First-principles data

At the HSE06+D3 level, a two-dimensional crystal of ordered MoS0.5SeTe0.5 in C2/m (2-layer-thick film) shows a calculated smallest direct gap of 1.814 eV.
According to r²SCAN, Ba-site La in BaPd5 in P6/mmm (site fraction 1/6) has a substitution energy of -1.42 eV.
At the PBEsol level, the (100) facet of ordered In0.4Ga0.6P0.8As0.2 in Imm2 (8.0 Å thick film) shows a surface energy of 0.73 J/m2.
At the r²SCAN+D3(BJ) level, neutral interstitial S in Hf2ZrS4Se2 in P3m1 (simulation box of 36 atoms) shows a largest shift of a host atom of 1.054 Å.
According to r²SCAN, V substituting for Hf in a sheet of Hf3S4Se2 (1 in 12) has an ionization potential of 6.31 eV.
At the r²SCAN level, a neutral Ta-on-Mo antisite in Ta3Mo in I4/mmm (32-site supercell, μ_Mo at the Mo-rich limit) shows a formation energy of 0.41 eV.
At the r²SCAN level, the (11-20) facet of BaIrPtO6 in P312 (10.6 Å thick film) shows a calculated band gap of 0.22 eV.
At the AM05 level, ZnAu11Ga9Sb9 in P31m shows a density of states within about 0.4 eV of the Fermi level of 0.370 states/eV per atom.
At the HSE06 level, the (100) facet of NbW2Mo8 in C2/m (16.8 Å thick film) shows a density of states within about 0.2 eV of the Fermi level of 0.516 states/eV per atom.
According to HSE06, the (100) facet of Pt4Pd3Sb in I4/mmm (4.0 Å thick film) (remark: doubtful: it includes the strain energy of another functional's geometry) has a surface energy of 1.58 J/m2.
According to SevenNet-0 (machine-learned potential), Ca4MgTe4S in Immm has a volume of 30.0 Å³/atom.
At the BLYP level, the (100) surface of W2CoPt in I4/mmm (3.8 Å film) shows a calculated band gap of 0.00 eV.
According to r²SCAN, a neutral vacant Ag site in AgZn4 in C2/m (30-site supercell, μ_Zn at the Zn-rich limit) has a formation energy of 0.45 eV.
At the r²SCAN level, PtSi2 in Fm-3m shows a bulk modulus of 169 GPa.
At the r²SCAN+rVV10 level, In-site Ga in wurtzite indium arsenide (site fraction 1/18) shows a substitution energy of -0.02 eV.
According to BEEF-vdW, CsYbI3 in Pnma (remark: doubtful: it includes the strain energy of another functional's geometry) has a formation energy of -1.84 eV/atom.
According to r²SCAN+rVV10, a neutral Sn-on-In antisite in Au4Ag5InSn2 in P3m1 (simulation box of 48 atoms) has a density of states within about 0.4 eV of the Fermi level of 0.289 states/eV per atom.
At the PBEsol level, Mg4Sc5Al in P4/mmm shows a volume of 21.8 Å³/atom.
At the rigid-ion Morse (force field) level, strontium zinc oxide (SrZnO2) in Pnma shows a volume of 13.9 Å³/atom. In experiments on SrZnO2 (Pnma), the volume is 13.90 Å³/atom (diffraction).
According to PBEsol, the (11-20) facet of VCoSi in R-3m (5.6 Å thick film) has a work function of 4.54 eV.
At the HISS level, the (001) facet of clinopyroxene NaScGe2O6 (8.0 Å thick film) shows a calculated band gap of 4.36 eV.
According to PBEsol, the (111) facet of Cs2TaI6 in Fm-3m (13.1 Å thick film) has a work function of 3.88 eV.
According to PBEsol, Au2PdSn in I-4m2 has a density of states within about 0.2 eV of the Fermi level of 0.456 states/eV per atom, a mean Fermi velocity of 6.873 10⁵ m/s, a shear modulus (Hill average) of 19.03 GPa, a Young's modulus (Hill average) of 54.70 GPa, an elastic constant C11 of 159.4 GPa and an elastic constant C12 of 139.5 GPa.
At the r²SCAN level, Fe substituting for Ni in δ-Al3Ni2 in P-3m1 (1 in 18) shows a density of states within about 0.4 eV of the Fermi level of 0.325 states/eV per atom.
According to HSE06, a neutral vacant Cr site in zircon-type LuCrO4 (simulation box of 36 atoms) has a density of states within about 0.4 eV of the Fermi level of 0.064 states/eV per atom, a net spin moment of the cell of 0.000 μB and a largest spin moment on one atom of 0.837 μB.
According to PBEsol+U, the (11-20) facet of Ti6NO2 in P-31m (5.1 Å thick film) has a work function of 3.54 eV.
At the LDA level, CoCu3Al in I4mm (remark: doubtful: it includes the strain energy of another functional's geometry) shows a formation energy of 0.03 eV/atom.
According to r²SCAN, the (10-10) facet of HfNiAl in P-62m (11.8 Å thick film) has a density of states within about 0.2 eV of the Fermi level of 0.521 states/eV per atom.
At the PBEsol level, Te substituting for P in GaAl4P4As in I-4 (1 in 16) shows a substitution energy of 1.40 eV.
According to HSE06, the (100) facet of SbAlTe3 in P-1 (8.1 Å thick film) (remark: doubtful: it includes the strain energy of another functional's geometry) has a surface energy of 0.05 J/m2.
According to PBEsol+DMFT, Sb-site Cd (8-fold site) in SrMnSb2 in P4/nmm (site fraction 1/16) (remark: not the ground state) has a largest lasting moment of a d shell in the paramagnet of 3.954 μB and a largest instantaneous moment of a d shell of 4.032 μB.
At the GAM level, the (110) surface of Nb5IrRh4 in P4/mmm (4.0 Å film) shows a work function of 4.02 eV.